Simulation summary

DFT-PBEsol gives WPt (No. 166) a mean atomic volume of 15 Å³/atom.
DFT-PBEsol gives TiNbO4 (No. 65) ((001) biaxial strain, ε = +3%) a mean atomic volume of 11 Å³/atom.
DFT-PBE predicts that SnBiSbSe4 (No. 119) has a mean atomic volume of 29 Å³/atom.
DFT-PBEsol gives PbZrO2Se (No. 123) (pressure: 2.5 GPa) a mean atomic volume of 18 Å³/atom.
AM05 gives KLuSn2O6 (Amm2) (at 1.5 GPa) a mean atomic volume of 14 Å³/atom.
SevenNet-0 (machine-learned potential) gives Ta5TiC6 (No. 12) ((001) biaxial strain, ε = -1.2%) a mean atomic volume of 11 Å³/atom.
PET-MAD-S 1.6 (machine-learned potential) predicts that Ru2CoIrSi8 (No. 160) (pressure: 3 GPa) has a mean atomic volume of 14 Å³/atom.
DFT-PBEsol predicts that bcc sodium has a mean atomic volume of 36 Å³/atom. In experiments on it, the volume is 39.49 Å³/atom (293 K, diffraction).
DFT-r2SCAN predicts that TiWCoAl5 (No. 123) has a mean atomic volume of 14 Å³/atom.
DFT-PBEsol gives Hf3Zr2N5 (No. 139) a mean atomic volume of 12 Å³/atom.
r²SCAN+D3(BJ) predicts that MgSn5O6 (P4mm) (+1.5% biaxial strain in the (001) plane) has a mean atomic volume of 18 Å³/atom.
PET-OMAD-S (machine-learned potential) gives Hf2TiO6 (No. 71) a mean atomic volume of 10 Å³/atom.